Simulation summary

La2W4PbSiGe2C2 (I4mm) was studied in DFT-LDA, where its D(E) averaged from about 0.4 eV below to about 0.4 eV above E_F equals 0.513 states/eV per atom.

Experimentally, unstrained Cu2HgGeS4 (I-42m) has a volume of 19.84 Å³/atom (diffraction). Within PET-OMAD-S (machine-learned potential), stannite Cu2HgGeS4 (I-42m) (+0.5% biaxial strain in the (110) plane) is found to have a mean atomic volume of 20 Å3/atom.

Within PET-OMat-S (machine-learned potential), CaPtGa2Sn (Fmm2) is found to have a mean atomic volume of 22 Å3/atom.

Fe2Ni2Tl (R-3m) was studied in TM, where its mean atomic volume equals 13 Å3/atom.

Within TASK, LiAlS2 (lithium aluminum disulfide) (I-42d) is found to have a hole conductivity effective mass (directional harmonic mean) of 0.850 m_0.

Within vdW-DF-cx, BaSr3Ca2O6 (C2/m) (remark: doubtful) is found to have an electron effective mass of 0.53 m_0.

Within r2SCAN meta-GGA, Sr3CaO4 (Pm-3m) is found to have a computed min. direct gap of 3.786 eV.

Pt4TeS3Se4 (Cm) was studied in r2SCAN+D3(BJ), where its formation enthalpy equals -0.4 eV per atom.

CuInNO (Pmc21) was studied in DFT (PBEsol) (remark: without LO-TO splitting), where its highest Γ-point phonon frequency equals 532 1/cm.

CsNaLiP (R3m) was studied in r2SCAN meta-GGA, where its formation enthalpy equals -0.5 eV per atom.

Within GFN1-xTB (tight binding), zinc-blende BP (F-43m) (-1% biaxial strain in the (110) plane) is found to have a strain energy of 3.003 meV/atom and a direction-averaged in-plane stress σ_ip (positive for tension) of -4.107 GPa.

ZrZnGa2 (P4/mmm) was studied in r2SCAN meta-GGA, where its a-axis length equals 4.067 angstrom, its c equals 3.995 angstrom, its crystal density equals 7.439 g/cc and its mean nearest-neighbour (NN) spacing equals 2.850 angstrom.

α-Ti (P63/mmc) (-1.2% biaxial strain in the (10-10) plane) was studied in vdW-DF, where its D(E) averaged from about 0.2 eV below to about 0.2 eV above E_F equals 1.189 states/eV per atom, its average v_F equals 2.620 10⁵ m/s, its strain energy equals 3.128 meV/atom and its direction-averaged in-plane stress σ_ip (positive for tension) equals -2.152 GPa.

AgCu2Sn (I-4m2) was studied in r2SCAN meta-GGA, where its formation enthalpy equals 0.1 eV per atom.

Within DFT (PBEsol), Pd2NiAl3 (P4/mmm) is found to have a mean atomic volume of 13 Å3/atom.

Cu2ZnGeS3Te (Cm) (+1.5% shear strain between [001] and [010]) was studied in HISS+SOC, where its computed min. direct gap equals 1.734 eV, its strain energy equals 0.570 meV/atom and its shearing stress equals 0.591 GPa.

LiYNiSi (F-43m) (on the lattice of LiYPdSi) was studied in TASK, where its maximum spin magnetic moment on a single atom equals 0.000 Bohr magnetons.

Sc3HfSn2N2 (P3m1) was studied in optB88-vdW, where its D(E) averaged from about 0.2 eV below to about 0.2 eV above E_F equals 0.371 states/eV per atom.

Ba4Mg2AgAuSn4 (Imm2) was studied in r2SCAN meta-GGA, where its crystal density equals 5.634 g/cc, its mean nearest-neighbour (NN) spacing equals 3.084 angstrom, its a-axis length equals 4.856 angstrom, its lattice constant b equals 19.77 angstrom, its c equals 8.457 angstrom and its average Ag-site bond length (3 nearest neighbors) equals 2.826 angstrom.

ClF (chlorine monofluoride) (P2_1/c) (at 3 GPa) was studied in r2SCAN+D3(BJ) (remark: without LO-TO splitting), where its highest Γ-point phonon frequency equals 687 1/cm.

Within DFT (PBEsol), Sc2MoAl2Ga (C2/m) (+3.6% shear strain between [010] and [100]) (remark: without LO-TO splitting) is found to have a highest Γ-point phonon frequency of 436 1/cm.

CdMg3S2Te2 (Pm) was studied in LMBJ, where its computed band gap equals 2.2 eV.

Within r2SCAN meta-GGA, MoGeO2 (R-3m) (-3% uniaxial strain along [11-20]) is found to have a c of 20.78 angstrom, a crystal density of 7.196 g/cc, a mean nearest-neighbour (NN) spacing of 2.102 angstrom, a shortest O nearest-neighbour distance of 2.100 angstrom, a maximum distance from O to its first-shell neighbors of 2.109 angstrom and a mean transverse strain ε_trans of 0.695 %.

Within r2SCAN+rVV10, CsLiGeF6 (P312) (-1.5% biaxial strain in the (0001) plane) is found to have a mean atomic volume of 16 Å3/atom.

Experimentally, unstrained AlP (F-43m) has a smallest direct gap of 3.62 eV (experimental value from Madelung's handbook). cubic aluminum monophosphide (+1.2% uniaxial strain along [111]) was studied in r2SCAN+D3(BJ)-ATM, where its computed min. direct gap equals 3.864 eV.

V2CSn (R-3m) was studied in r2SCAN+SOC, where its formation enthalpy equals -0.4 eV per atom.

HfV2Al4 (I4/mmm) was studied in PET-OMAD-S (machine-learned potential), where its bulk elastic modulus equals 123 GPa.

Within DFT (PBEsol), ZrCu2Ga (P4/mmm) (remark: without LO-TO splitting) is found to have a highest Γ-point phonon frequency of 234 1/cm.

V5Al (Cmmm) (at 20 GPa) was studied in r2SCAN meta-GGA, where its lowest optical phonon frequency at Γ (imaginary shown as negative) equals 165.9 1/cm.

Within rMS-RPBEl, Y2GeC (R-3m) is found to have a D(E) averaged from about 0.2 eV below to about 0.2 eV above E_F of 0.258 states/eV per atom and an average v_F of 6.585 10⁵ m/s.

Sr2SI2 (P-3m1) was studied in vdW-DF2, where its hole conductivity effective mass (directional harmonic mean) equals 0.746 m_0, its G_VRH equals 9.19 GPa, its VRH Young's modulus equals 23.59 GPa, its elastic stiffness constant C11 equals 40.98 GPa and its elastic stiffness constant C12 equals 12.55 GPa.

Na2TiO3 (Imm2) was studied in DFT (PBEsol), where its elastic-constant Debye temperature T_D equals 524.2 K.